crystal & symmetry & case & method & ionization potential [eV] & observed \\
\hline
CdHgSeTe & P3m1 & (11-20) surface, 6.7 Å film & PBE & 5.43 & - \\
chalcopyrite copper indium selenide(110) slab & - & slab thickness = 8.2 Å & PBEsol & 5.04 & CuInSe2 (I-42d): ionisation energy 5.65 eV (single crystal, (011) face, photoelectron spectroscopy) \\
InN2Sc(110) slab & #123 & slab thickness = 9.1 Å & PBE & 3.78 & - \\
BrInSb2Se4 & #12 & two-dimensional structure, 2-layer slab & LDA & 5.75 & - \\
CaF4Sr(11-20) slab & #166 & slab thickness = 5.9 Å & HSE06@PBE & 8.15 & - \\
CuPt-ordered AlAs2Ga(11-20) slab & - & slab thickness = 4.0 Å & PBEsol & 5.46 & - \\
orthorhombic magnesium silicon nitride(010) slab & - & slab thickness = 6.5 Å & LDA & 5.52 & - \\
Be2CCaS(11-20) slab & #156 & slab thickness = 3.4 Å & HSE06@PBE & 3.27 & - \\
tetragonal lead monoxide & - & two-dimensional structure, 2-layer slab & LDA & 4.61 & - \\
lutetium trifluoride(0001) slab & #165 & slab thickness = 10.3 Å & PBEsol & 8.83 & - \\
MoS4W & - & two-dimensional structure & PBEsol+U & 5.81 & - \\
Pb5S4Se & C2/m & (100) surface, 6.2 Å film & revTPSS & 4.67 & - \\